Ti3VN4 in Cmmm, -0.75% biaxial strain in the (001) plane
functional: PET-OMAD-S (machine-learned potential)
strain energy: 1.644 meV/atom
average in-plane normal stress (+ tensile, − compressive): -3.868 GPa

Sc5RhPd4 in P4/mmm
functional: DFT-r2SCAN
cell length a: 3.281 Å
c lattice constant: 16.42 Å
D_calc: 7.080 g/cm^3
⟨dNN⟩: 2.836 Å
smallest first-neighbour distance of rhodium: 2.810 Å
longest Rh–neighbour distance in the first coordination sphere: 2.810 Å

Hf4WN4 in I4/m
functional: OFR2
calculated VBM–CBM gap: 0.00 eV

HfTe5 in Cmcm, -1.5% uniaxial strain along [100]
functional: r2SCAN+D3(BJ)
cell length a: 3.931 Å
unit cell dimension b: 14.76 Å
c lattice constant: 13.75 Å
D_calc: 6.801 g/cm^3
⟨dNN⟩: 2.880 Å
smallest first-neighbour distance of hafnium: 2.930 Å
expt.: HfTe5 (Cmcm): a = 3.971, b = 14.499, c = 13.729 Å (295 K, powder diffraction, on the paper's own axes); unstrained HfTe5 (Cmcm): density = 6.858 g/cm³ (X-ray lattice constants)

Hf3NiRh2 in P4/mmm
functional: AM05
electronic DOS in a window of about ±0.2 eV centered on the Fermi energy: 0.905 states/eV per atom

Fe5CoNi2 in I4/mmm, -2% biaxial strain in the (001) plane
functional: DFT-r2SCAN
electronic DOS in a window of about ±0.2 eV centered on the Fermi energy: 0.523 states/eV per atom
spin polarization around the Fermi energy: -49.33 %
largest on-site spin moment: 2.803 μ_B

Ga3AlSe2S2 in P3m1, -1.2% uniaxial strain along [1-100]
functional: HSE06+D3
⟨ε⊥⟩: 0.304 %

Mg3Y2Lu2Co2 in C2/m, C2/m order with 42% unlike pairs
functional: r2SCAN+rVV10
calculated VBM–CBM gap: 0.00 eV